gallium(II) sulfide, two-dimensional crystal, two stacked monolayers, same orientation, sulfur over hollow sites by PBE+D3(BJ) => unit-cell edge length a 3.606 angstrom, mean nearest-neighbour (NN) spacing 2.356 angstrom, height difference Δz between the highest and lowest atoms 12.39 angstrom, distance between the centres of the two layers 7.728 angstrom
vanadium ditelluride, two-dimensional crystal, 180°-twisted bilayer with Te directly above non-interfacial Te by PBE+D3(BJ) => unit-cell edge length a 3.519 angstrom, mean nearest-neighbour (NN) spacing 2.678 angstrom, height difference Δz between the highest and lowest atoms 10.14 angstrom, distance between the centres of the two layers 6.636 angstrom
InS, sheet, two layers, turned 180°, S over S by PBE+D3(BJ) => unit-cell edge length a 3.872 angstrom, mean nearest-neighbour (NN) spacing 2.537 angstrom, height difference Δz between the highest and lowest atoms 14.00 angstrom, distance between the centres of the two layers 8.803 angstrom
rhombohedral BFO [R3c, no. 161] by PBE (remark: not the ground state) => unit-cell edge length a 5.583 angstrom, lattice constant c 13.93 angstrom, theoretical density 8.287 g/cc, mean nearest-neighbour (NN) spacing 2.064 angstrom, Fe–neighbour distance averaged over the 6 closest atoms 2.031 angstrom; vs measured: a = 5.572, c = 13.853 Å (295 K, X-ray powder diffraction), density 8.39 g/cm³ (polycrystal, X-ray)
ferrous bromide, two-dimensional crystal, bilayer, 0° twist, Br atop Br by rev-vdW-DF2 => unit-cell edge length a 3.666 angstrom, mean nearest-neighbour (NN) spacing 2.601 angstrom, height difference Δz between the highest and lowest atoms 9.800 angstrom, distance between the centres of the two layers 6.775 angstrom
PdNiSeTe [P3m1, no. 156] by PBE => unit-cell edge length a 3.965 angstrom, lattice constant c 5.520 angstrom, theoretical density 8.215 g/cc, mean nearest-neighbour (NN) spacing 2.616 angstrom, Se–neighbour distance averaged over the 6 closest atoms 2.663 angstrom
Zr₂CN [P4/nmm, no. 129] by PBEsol => unit-cell edge length a 3.258 angstrom, lattice constant c 9.246 angstrom, theoretical density 7.054 g/cc, mean nearest-neighbour (NN) spacing 2.275 angstrom, Zr–neighbour distance averaged over the 6 closest atoms 2.307 angstrom
TiCoSi [Pnma, no. 62] by PBEsol => unit-cell edge length a 6.056 angstrom, lattice constant b 3.675 angstrom, lattice constant c 6.812 angstrom, theoretical density 5.910 g/cc, mean nearest-neighbour (NN) spacing 2.369 angstrom, Ti–neighbour distance averaged over the 16 closest atoms 2.842 angstrom; vs measured: a = 6.1 Å (powder, Guinier X-ray diffraction, on the paper's own axes)
PbBi2Te4, sheet, two layers, parallel, Te over Bi by rev-vdW-DF2 => unit-cell edge length a 4.439 angstrom, mean nearest-neighbour (NN) spacing 3.144 angstrom, height difference Δz between the highest and lowest atoms 25.94 angstrom, distance between the centres of the two layers 14.53 angstrom
Ga₃P₂As [P4̄m2, no. 115] by PBEsol => unit-cell edge length a 3.897 angstrom, lattice constant c 16.52 angstrom, theoretical density 4.581 g/cc, mean nearest-neighbour (NN) spacing 2.381 angstrom, P–neighbour distance averaged over the 4 closest atoms 2.366 angstrom
thallous oxide, two-dimensional crystal by r2SCAN => unit-cell edge length a 3.523 angstrom, mean nearest-neighbour (NN) spacing 2.540 angstrom, height difference Δz between the highest and lowest atoms 3.042 angstrom
wurtzite gallium(III) arsenide by PBEsol => unit-cell edge length a 4.011 angstrom, lattice constant c 6.607 angstrom, theoretical density 5.219 g/cc, mean nearest-neighbour (NN) spacing 2.461 angstrom, Ga–neighbour distance averaged over the 4 closest atoms 2.463 angstrom; vs measured: a = 3.989, c = 6.564 Å (powder); GaAs (cubic, F-43m): density 5.32 g/cm³ (298 K)